Simulation summary

With GGA-PBEsol, we obtain for B1-MoN (Fm-3m) a volume per atom of 9.9 Å³ per atom. As measured, MoN (P63mc) has a volume of 10.01 Å³/atom (diffraction).
With PBE+D3(BJ), we obtain for Zr2SSeTe2 (P3m1, No. 156) ([1-100] axis strained uniaxially by -2%) a volume per atom of 26.0 Å³ per atom.
Calculations on NbRuSi (niobium ruthenium silicide) (F-43m, No. 216) with GGA-PBE yield a N(E) within ~0.2 eV of E_F of 1.240 states/eV per atom and a Fermi-surface average of v_F of 3.073 10⁵ m/s.
With GGA-PBEsol, we obtain for TaNbSe5 (I4mm) a computed VBM–CBM gap of 0.00 eV.
Calculations on 3C-SiC (F-43m) (+3% uniaxial strain along [110], other dimensions held) with GGA-PBE yield a computed VBM–CBM gap of 1.18 eV. Experiment gives unstrained SiC (cubic, F-43m) a band gap of 2.39 eV (300 K).
With r2SCAN meta-GGA, we obtain for HfZrGe2O8 (C2/m) (on the lattice of HfZrTi2O8) (remark: doubtful) an effective mass of electrons of 0.84 m_0.
Calculations on a 2D sheet of MgCdCl4 (magnesium cadmium chloride) (uniaxial ΔL/L_0 = +2% along the in-plane direction orthogonal to a shortest lattice vector) with PBE+D3(BJ) yield an electron affinity χ of 3.52 eV.
With SCAN, we obtain for AgCo2Sn (F-43m) a N(E) within ~0.2 eV of E_F of 1.033 states/eV per atom, a Fermi-surface average of v_F of 2.884 10⁵ m/s, a spin polarisation in the vicinity of the Fermi level of -74.73 % and a max. atomic spin moment m_s of 1.852 Bohr magnetons.
With DFT-LDA, we obtain for Cd4HgS5 (cadmium mercury sulfide) (I-4m2, No. 119) (remark: doubtful: it includes the strain energy of another functional's geometry) a ΔH_f of -0.55 eV/atom.
Calculations on intermetallic Ti2Au3In3 (Amm2, No. 38) (at a pressure of 1.5 GPa) with GGA-PBEsol yield an a-axis lattice constant of 4.708 Å, a cell parameter along the b axis of 6.079 Å, a cell parameter along the c axis of 10.10 Å, a mass density of 11.85 g cm⁻³, a mean NN distance of 2.836 Å and a d_min(In–first shell) of 2.863 Å.
With MACE-MPA-0 (machine-learned potential), we obtain for intermetallic TiMo (R-3m, No. 166) a ΔH_f of 0.13 eV/atom.
Calculations on YAlO3 (yttrium aluminum oxide) (I4/mcm, No. 140) with GGA-PBEsol yield an effective mass of electrons of 0.63 m_0.
With vdW-DF-cx, we obtain for alpha-Si3N4 (P31c) (+1.6% biaxial strain in the (0001) plane) a computed VBM–CBM gap of 4.30 eV. In the lab, unstrained Si3N4 (P31c) shows an optical gap of 5.6 eV (powder, diffuse reflectance edge).
With WC, we obtain for intermetallic HfMnCo (Imma, No. 74) (remark: not the ground state) a net magnetic moment μ of 0.43 μB per atom.
Calculations on Cd3HgSTe3 (Pm) with Stillinger-Weber (force field) yield a shear modulus (VRH average) of 20.75 GPa, a VRH Young's modulus of 54.22 GPa, a Hill-averaged Poisson ratio of 0.306, a polycrystalline longitudinal sound velocity of 3.439 km/s, a polycrystalline shear wave velocity of 1.817 km/s and an elastic Debye temperature θ_D of 191.6 K.
Calculations on intermetallic W3Nb4 (R3m, No. 160) with GGA-PBEsol yield a N(E) within ~0.2 eV of E_F of 0.962 states/eV per atom.
With PET-MAD-S 1.6 (machine-learned potential), we obtain for ScInN2 (scandium indium nitride) (R-3m, No. 166) a shear modulus (VRH average) of 114.2 GPa, a VRH Young's modulus of 286.4 GPa, a single-crystal elastic constant C11 of 384.5 GPa, a single-crystal elastic constant C12 of 109.3 GPa, a single-crystal elastic constant C13 of 94.78 GPa and a single-crystal elastic constant C33 of 375.3 GPa.
Calculations on Zn2BiBr (zinc bismuth bromide) (R3m, No. 160) with r2SCAN+D3(BJ) yield a N(E) within ~0.2 eV of E_F of 0.140 states/eV per atom.
With GGA-PBEsol, we obtain for MgO (magnesium oxide) (Fm-3m, No. 225) (-1.5% (111) biaxial strain) an energy difference ΔE with respect to the unstrained lattice of 5.689 meV per atom and a mean in-plane normal stress in the tension-positive convention of -6.331 GPa.
Calculations on Ag2InAlSe4 (silver indium aluminum selenide) (Aem2, No. 39) with PBE+D3(BJ) (remark: doubtful: it includes the strain energy of another functional's geometry) yield a relative energy E_rel (reference: I-4 ordering) of 33.78 meV per atom.
With rSCAN, we obtain for VTi3Si2Ge2 (Pmmm, No. 47) a N(E) within ~0.2 eV of E_F of 0.594 states/eV per atom.
Calculations on a 2D sheet of Bi2Te2Se (-0.75% in-plane biaxial strain) with DFT-LDA yield a computed VBM–CBM gap of 0.82 eV.
Calculations on intermetallic Co3In2 (R-3m, No. 166) with GGA-PBEsol yield a N(E) within ~0.2 eV of E_F of 1.170 states/eV per atom, a spin polarisation in the vicinity of the Fermi level of -61.42 % and a max. atomic spin moment m_s of 1.320 Bohr magnetons.
Calculations on cubic PbHfO3 (Pm-3m) with GGA-PBE yield an a-axis lattice constant of 4.159 Å, a mass density of 10.01 g cm⁻³ and a mean NN distance of 2.252 Å.
With r2SCAN meta-GGA, we obtain for a sheet of Sn2BiPCl2 (remark: doubtful) an ionization energy of 4.75 eV.
With PET-OMat-S (machine-learned potential), we obtain for ScNiP (scandium nickel phosphide) (Pnma, No. 62) a ΔH_f of -1.20 eV/atom.
Calculations on a sheet of HfZrSe4 (+3% biaxial strain in its plane) with DFT-LDA (remark: without LO-TO splitting) yield a highest optical phonon frequency at Γ of 232 cm-1.
Calculations on TiRu (P4/nmm) (on the lattice of TiCu) with PET-OMat-S (machine-learned potential) (remark: without LO-TO splitting) yield a highest optical phonon frequency at Γ of 306 cm-1.
Calculations on YSc2Al2N5 (Imm2) with PBEsol0 yield a computed VBM–CBM gap of 2.15 eV.
Calculations on InN (F-43m) with PET-OMat-S+D3(BJ) (machine-learned potential) yield a volume per atom of 15.8 Å³ per atom. When InN (P63mc) is measured, the volume is 15.39 Å³/atom (diffraction).
Calculations on ScCu2GaO4 (scandium copper gallium oxide) (P-3m1, No. 164) with GGA-PBEsol (remark: doubtful) yield a direction-averaged hole mass m_h (harmonic mean) of 1.250 m_0.
With GGA-PBE, we obtain for intermetallic NdMnAl9 (P6_3/mmc, No. 194) an a-axis lattice constant of 7.356 Å and a cell parameter along the c axis of 8.362 Å.